Q: What does r²SCAN+SOC give for LaPtSb (lanthanum platinum antimonide) in P63/mmc, No. 194?
A: The enthalpy of formation is -1.31 eV atom⁻¹.

Q: What does LDA give for the Ti-Ir compound Ti3Ir in Fm-3m, No. 225?
A: The enthalpy of formation is -0.56 eV atom⁻¹.

Task: estimate the r²SCAN result for the Nb-Ta compound Nb2Ta in C2/m, No. 12 (+0.5% uniaxial deformation along [100]) (remark: without LO-TO splitting).
Answer: highest phonon wavenumber at q = 0 (without LO–TO splitting) 191 cm^-1

Task: estimate the GGA-PBEsol result for ScIn2GaN4 (scandium indium gallium nitride) in C2/m, No. 12 (+3% biaxial strain parallel to (010)).
Answer: strain energy 23.19 meV/atom and average in-plane stress (tensile positive) 10.26 GPa

Q: What does rVV10 give for Sn2PbGeSe2Te2 in Pm, No. 6 (+0.8% biaxial strain parallel to (001)) (remark: without LO-TO splitting)?
A: The highest phonon wavenumber at q = 0 (without LO–TO splitting) is 173 cm^-1.

Q: What does GGA-PBEsol give for ordered Ca2Si0.5Ge0.5 in R-3m, No. 166 (remark: without LO-TO splitting)?
A: The highest phonon wavenumber at q = 0 (without LO–TO splitting) is 231 cm^-1.

Q: What does evGW@r²SCAN give for InAl5N4As2 in R3, No. 146 (+2.4% (0001) biaxial strain, out-of-plane dimension fixed)?
A: The calculated direct gap E_g,dir is 2.637 eV.

Q: What does CHGNet 0.3.0 (machine-learned potential) give for M'-yttrium tantalate in P2/c, No. 13 (+2% biaxial strain parallel to (100))?
A: The atomic volume is 13.0 Å³/atom.
Experimentally, unstrained YTaO4 (P2/c) has a volume of 12.25 Å³/atom (diffraction).